Calculated properties

We ran DFT (PBEsol) on MgZnSeTe (Pmm2) (ε<sub>biax</sub> = +1.5% in the (001) plane, all other strains zero) and found that its hole effective mass (harmonic mean over directions) is 0.304 m₀, its ΔE vs. the undeformed cell is 3.553 meV per atom and its average of the two in-plane principal stresses (tension taken as positive) is 1.472 GPa.

When SnZnTe<sub>2</sub> (Cm) is calculated with DFT (PBE), the aggregate shear-wave velocity V<sub>S</sub> is 1.594 km s⁻¹ and the Debye characteristic temperature from elastic data is 171.0 K.

When PbSnSeTe (P4/mmm) is calculated with DFT (PBE), the mean atomic volume is 32.2 Å³ per atom.

We ran GFN1-xTB (tight binding) on GaAl<sub>7</sub>As<sub>8</sub> (C2/m) (remark: doubtful: it relaxed to a cell whose proportions differ from the given one's by over 8%) and found that its mean atomic volume is 17.1 Å³ per atom.

When NaCl-type hafnium carbide (ε<sub>biax</sub> = +3% in the (110) plane, all other strains zero) is calculated with DFT (PBE), the DOS near E<sub>F</sub> (about ±0.2 eV) is 0.144 states/eV per atom, the ΔE vs. the undeformed cell is 37.73 meV per atom and the average of the two in-plane principal stresses (tension taken as positive) is 15.61 GPa.

We ran DFT (r2SCAN) on BeSc<sub>2</sub>P<sub>2</sub>Te (P-6m2) and found that its lowest optical-branch frequency at the BZ center (negative for an imaginary mode) is 64.52 cm^-1.

When ZrN (P63/mmc) (started as P-3m1) is calculated with PET-OMat-S (machine-learned potential), the mean atomic volume is 12.1 Å³ per atom. As measured, ZrN (Fm-3m) has a volume of 11.99 Å³/atom (diffraction).

When In<sub>5</sub>TlBi<sub>6</sub> (P-4m2) is calculated with DFT (LDA), the compression modulus is 43 GPa.

We ran DFT (LDA) on InGaNSb (Pmc21) (+1% uniaxial strain along [001]) and found that its DOS near E<sub>F</sub> (about ±0.2 eV) is 0.125 states/eV per atom, its ΔE vs. the undeformed cell is 0.816 meV per atom and its uniaxial normal stress (compression negative) is 1.253 GPa.

We ran DFT (PBE) on SnHfSiO<sub>6</sub> (P2) (-1% (001) biaxial strain) and found that its ΔE vs. the undeformed cell is 1.231 meV per atom and its average of the two in-plane principal stresses (tension taken as positive) is -0.843 GPa.

We ran DFT (PBEsol) on YSc2In2N5 (R-3m) (+1% uniaxial strain along [1-100]) and found that its a is 3.320 Å, its cell parameter along the c axis is 39.26 Å, its density is 6.403 g/cm3, its average nearest-neighbor distance is 2.296 Å, its shortest Y–neighbor distance in the first coordination shell is 2.345 Å and its d<sub>max</sub> from Y to its first coordination shell is 2.356 Å.

When cotunnite-type CaH2 (Pnma) (-1.6% biaxial strain in the (010) plane) is calculated with PET-OMat-S (machine-learned potential), the mean atomic volume is 11.6 Å³ per atom. As measured, unstrained CaH2 (Pnma) has a volume of 12.25 Å³/atom (150 K, diffraction).